DFT results

| Formula | Case | Theory | Remark | Result | experiment |
|---|---|---|---|---|---|
| delta-Ni5Ga3 | cell edges c, a, b in order of increasing length | r²SCAN | - | lattice constant a 6.679 Å; lattice constant b 7.441 Å; lattice constant c 3.700 Å | a = 6.72, b = 7.53, c = 3.77 Å (diffraction, on the paper's own axes) |
| Ge-doped wurtzite Al0.75Sc0.25N with Ge on 18.8% of cation sites and charge-compensating vacancies on 6.25% of cation sites | zero pressure, one Al24Sc12Ge9N48 SQS | LDA | not checked against measurements | lattice constant a 3.234 Å; lattice constant c 4.915 Å | - |
| vacancy-compensated Gd-doped Pca2₁ HfO2, Gd on 6.25% of cation sites and vacancies on 1.56% of O sites | (111) film, biaxial strain ε = +1%, one quasi-random cation arrangement in a Hf30Gd2O63 cell | r2SCAN+rVV10 | not checked against measurements | lattice constant a 5.269 Å; lattice constant b 5.059 Å; lattice constant c 5.096 Å | - |
| Al0.67Sc0.33N, layered hexagonal, buckling suppressed by constraint, Lu dopant on 8.33% of cation sites | zero pressure, one Al28Sc16Lu4N48 SQS | PBEsol | not checked against measurements | lattice constant a 3.481 Å; lattice constant c 4.337 Å | - |